Computed values

Measurements on BP (F-43m) find a shear modulus of 136 GPa, a Young's modulus of 362 GPa (polycrystal, nanoindentation), a C11 of 315 GPa (cubic, single crystal, 298 K), a C12 of 100 GPa (293 K), a C44 of 160 GPa (293 K) and a Poisson's ratio of 0.19. According to PET-OMAD-S+D3(BJ) (machine-learned potential), zinc-blende BP has an isotropic shear modulus μ (Hill approximation) of 136.8 GPa, an aggregate Young's modulus Y (VRH) of 321.9 GPa, an elastic stiffness constant C11 of 308.2 GPa, an elastic stiffness constant C12 of 94.64 GPa, an elastic stiffness constant C44 of 161.4 GPa and a Poisson's ratio (Voigt–Reuss–Hill average) of 0.176.

At the PET-OMAD-S (machine-learned potential) level, B5P3N2 in R3m shows an isotropic shear modulus μ (Hill approximation) of 151.7 GPa, an aggregate Young's modulus Y (VRH) of 364.0 GPa, an elastic stiffness constant C11 of 364.0 GPa, an elastic stiffness constant C12 of 110.8 GPa, an elastic stiffness constant C13 of 88.15 GPa and an elastic stiffness constant C33 of 537.6 GPa.